Simulation summary

As measured, SnO2 (Pbcn) has a band gap of 3.74 eV (film, optical transmission). Within LDA, columbite-type SnO2 is found to have a calculated widest gap in the density of states around E_F of 1.290 eV and a calculated highest occupied to lowest unoccupied eigenvalue gap of 1.290 eV.
Within evGW@r2SCAN, tetragonal SnGeSi4N8 in No. 82 is found to have a calculated widest gap in the density of states around E_F of 4.859 eV and a calculated highest occupied to lowest unoccupied eigenvalue gap of 4.859 eV.
Within r2SCAN, ZnSO4 in Pnma is found to have a calculated widest gap in the density of states around E_F of 4.851 eV and a calculated highest occupied to lowest unoccupied eigenvalue gap of 4.851 eV.
As_{Sb} (site 2 of 2) in triclinic GaIn3P2Sb2 in No. 1 (1/8 substitution) was studied in HSE12+SOC, where its calculated widest gap in the density of states around E_F equals 0.454 eV and its calculated highest occupied to lowest unoccupied eigenvalue gap equals 0.454 eV.
Within HSE06, a neutral Te-on-Se antisite (site 6 of 6) in WMo3Se6Te2 in Cm (24-atom cell) is found to have a calculated widest gap in the density of states around E_F of 1.260 eV and a calculated highest occupied to lowest unoccupied eigenvalue gap of 1.260 eV.
Within GW (G0W0 from r2SCAN), neutral Li_{i} in rhombohedral BiAgLi2Cl6 in No. 146 (30-atom simulation cell) is found to have a calculated widest gap in the density of states around E_F of 2.537 eV and a calculated highest occupied to lowest unoccupied eigenvalue gap of 2.537 eV.
Neutral Vac_{Pt} (next to 6 Se) in trigonal Pt2Sn2S3Se5 in No. 156 (48-atom simulation cell) was studied in vdW-DF-cx, where its calculated widest gap in the density of states around E_F equals 0.533 eV and its calculated highest occupied to lowest unoccupied eigenvalue gap equals 0.000 eV.
Within HSE06, a neutral Sc vacancy (site 3 of 4) in YSc4In3N8 in Pm (32-atom cell) is found to have a calculated widest gap in the density of states around E_F of 1.194 eV, a calculated highest occupied to lowest unoccupied eigenvalue gap of 0.000 eV, a net magnetic moment of the simulation cell (spin only) of 3 Bohr magnetons and a maximum site-projected spin moment of 0.503 Bohr magnetons.
Within HSE06, Pd substituting for Ge in Ge2As2Te5 in P-3m1 (12.5% Pd) is found to have a calculated widest gap in the density of states around E_F of 0.276 eV and a calculated highest occupied to lowest unoccupied eigenvalue gap of 0.000 eV.
Within PBEsol, Hg_{Zn} (site 2 of 3) in monoclinic Zn3Cd3S2Se4 in No. 8 (1/9 substitution) is found to have a calculated widest gap in the density of states around E_F of 0.802 eV and a calculated highest occupied to lowest unoccupied eigenvalue gap of 0.802 eV.
Within HSE06, N_{O} in cubic OsYRa2O6 in No. 225 (1/18 substitution) (remark: not the ground state; doubtful) is found to have a calculated widest gap in the density of states around E_F of 0.686 eV.
Si_{O} (next to 1 Ge) in hexagonal Bi2Ge3O9 in No. 176 (1/18 substitution) was studied in HSE06, where its calculated widest gap in the density of states around E_F equals 2.257 eV and its calculated highest occupied to lowest unoccupied eigenvalue gap equals 2.257 eV.
P_{Al} in tetragonal Al2MgO4 in No. 141 (1/8 substitution) was studied in TASK, where its calculated widest gap in the density of states around E_F equals 4.337 eV and its calculated highest occupied to lowest unoccupied eigenvalue gap equals 4.337 eV.
F_{O} (4-fold site) in trigonal FeRbS2O8 in No. 147 (1/24 substitution) was studied in r2SCAN (remark: not the ground state), where its calculated widest gap in the density of states around E_F equals 1.950 eV and its calculated highest occupied to lowest unoccupied eigenvalue gap equals 0.000 eV.
In experiments on Ta2Zn3O8 (C2/c), the band gap is 4.5 eV (powder, UV-Vis diffuse reflectance). Within LDA, monoclinic Ta2Zn3O8 in No. 15 is found to have a calculated widest gap in the density of states around E_F of 3.625 eV and a calculated highest occupied to lowest unoccupied eigenvalue gap of 3.625 eV.
LiLaC2O6 in C2/c was studied in vdW-DF3-opt1, where its calculated widest gap in the density of states around E_F equals 4.731 eV and its calculated highest occupied to lowest unoccupied eigenvalue gap equals 4.731 eV.